DFT results

Compound; Symmetry; System; Theory; Remark; Result; expt.
cubic perovskite SrFeO3; Pm-3m; -; r²SCAN; -; net magnetic moment 0.8 μB/atom; saturation moment per atom = 0.7 μB (in a saturating field, 4 K, pulsed-field magnetization along [111])
Ba4ZrAgO8; Cmmm; -; GGA-PBEsol; -; volume 16 Å³/atom; -
Nb5C4N; R-3m; at 10 GPa; HSE; -; density of states within about 0.2 eV of the Fermi level 0.344 states/eV per atom; -
Zn3STe2; P3m1; -; GGA-PBEsol; -; volume 25 Å³/atom; -
MoNi2; P6/mmm; -; EAM (force field); without LO-TO splitting; highest zone-center phonon frequency 259 cm-1; -
IrGa2; Fm-3m; -; PET-MAD-S 1.6 (machine-learned potential); -; "longitudinal speed of sound in a polycrystal 4.024 km/s; transverse speed of sound in a polycrystal 1.515 km/s; elastic Debye temperature 198.3 K"; -
KCdCO3F; P-6m2; at 6 GPa; GGA-PBEsol; -; mean electron effective mass 0.41 m_e; -
NiSb2O6; Cmmm; -; r²SCAN; -; net magnetic moment 0.2 μB/atom; -
BeAg2F4; I-42m; -; SCAN; -; mean electron effective mass 0.57 m_e; -
CBrN; Pmmn; -; r²SCAN+D3(BJ); -; theoretical smallest direct gap 5.438 eV; -
Mg2Zn3Te5; Imm2; -; r²SCAN; -; mean electron effective mass 0.15 m_e; -
Ti4CN3; Cmmm; -; GGA-PBEsol; -; formation energy -1.7 eV/atom; -
Pb2SnSiP4; I-4; -; sX-LDA; -; theoretical band gap 0.2 eV; -
Sr2FeO3H; Immm; -; HSE; -; largest spin moment on one atom 3.979 μB; -
Sr2ZnO3; P-3m1; keeping the Ca2ZnO3 lattice; DFT-LDA; -; "shear modulus (Hill average) 73.75 GPa; Young's modulus (Hill average) 200.6 GPa; elastic constant C11 307.2 GPa; elastic constant C12 206.2 GPa; elastic constant C13 202.4 GPa"; -
Zr2Ta2NbCo; C2/m; uniaxial strain ε = +2% along [001]; HSE; -; theoretical band gap 0.0 eV; -